Computed values

Within r2SCAN+rVV10, FeNbAs2Cl2 (P-6m2) is found to have a magnetic moment per atom of 0.35 Bohr magnetons per atom.
LiSr2Fe3O6 (#69) was studied in PBE+U, where its magnetic moment per atom equals 0.00 Bohr magnetons per atom.
Within r2SCAN meta-GGA, Fe2IrPd (#123) (+0.8% biaxial strain in the (001) plane) is found to have a magnetic moment per atom of 0.00 Bohr magnetons per atom.
Within PBE+U, K2NiP2O7 (#18) is found to have a magnetic moment per atom of 0.00 Bohr magnetons per atom.
Within TPSS, Mn2SbCl (#99) is found to have a magnetic moment per atom of 0.00 Bohr magnetons per atom.
Within optB88-vdW, PtNi (#166) (on the lattice of PtCu) is found to have a magnetic moment per atom of 0.51 Bohr magnetons per atom. Measurements on unstrained Ni0.5Pt0.5 (alloy, Fm-3m) find a saturation moment per atom of 0.22 μB (average moment per atom).
Within GGA-PBEsol, CoPb (#221) (on the lattice of CoSn) is found to have a magnetic moment per atom of 0.29 Bohr magnetons per atom.
2H-BaMnO3 (#194) was studied in HSE06 hybrid DFT, where its magnetic moment per atom equals 0.60 Bohr magnetons per atom.
NiO (Fm-3m) (+2.4% biaxial strain in the (001) plane, other dimensions held) was studied in GGA-PBE (remark: not the ground state; doubtful), where its magnetic moment per atom equals 0.00 Bohr magnetons per atom.
Within HSE06 hybrid DFT, HfVO4 (#115) (at 20 GPa) is found to have a magnetic moment per atom of 0.17 Bohr magnetons per atom.
LaMn3Si2 (#191) (spins ferromagnetic) was studied in r2SCAN meta-GGA, where its magnetic moment per atom equals 1.20 Bohr magnetons per atom.
VS2 (#58) was studied in GGA-PBEsol, where its magnetic moment per atom equals 0.29 Bohr magnetons per atom.
Within r2SCAN meta-GGA, rhombohedral Cr2Se3 (+2.4% biaxial strain in the (0001) plane) is found to have a magnetic moment per atom of 1.20 Bohr magnetons per atom.
Within revTPSS, VTaO4 (#109) (+2% biaxial strain in the (001) plane) is found to have a magnetic moment per atom of 0.33 Bohr magnetons per atom.
PtFe (#221) (on the lattice of CoFe) was studied in GGA-PBE, where its magnetic moment per atom equals 1.45 Bohr magnetons per atom. Experiment gives unstrained PtFe (P4/mmm) a saturation moment per atom of 1.7 μB (magnetization).
MnFeRuNi5 (#25) was studied in BLYP, where its magnetic moment per atom equals 0.90 Bohr magnetons per atom.
Within PBE+U, Gd2LaAu4Al4 (#71) is found to have a magnetic moment per atom of 1.35 Bohr magnetons per atom.
VNbO4 (Cmmm) was studied in GGA-PBEsol, where its magnetic moment per atom equals 0.30 Bohr magnetons per atom.
Within GGA-PBEsol, Co2RuNi (#187) (remark: not the ground state) is found to have a magnetic moment per atom of 0.88 Bohr magnetons per atom.
TiCoGe (#189) was studied in GGA-PBE, where its magnetic moment per atom equals 0.08 Bohr magnetons per atom.
Ni4ZnO5 (#71) (-2.25% biaxial strain in the (001) plane, other dimensions held) was studied in GGA-PBEsol (remark: doubtful), where its magnetic moment per atom equals 0.05 Bohr magnetons per atom.
Within GGA-PBEsol, MnFe2Ni9 (P-3m1) (-1.5% uniaxial strain along [11-20]) is found to have a magnetic moment per atom of 1.19 Bohr magnetons per atom.
VNbAs2Cl2 (#10) (+2% biaxial strain in the (010) plane) was studied in r2SCAN meta-GGA, where its magnetic moment per atom equals 0.00 Bohr magnetons per atom.
Cs3LaV2O8 (#11) was studied in r2SCAN meta-GGA, where its magnetic moment per atom equals 0.00 Bohr magnetons per atom.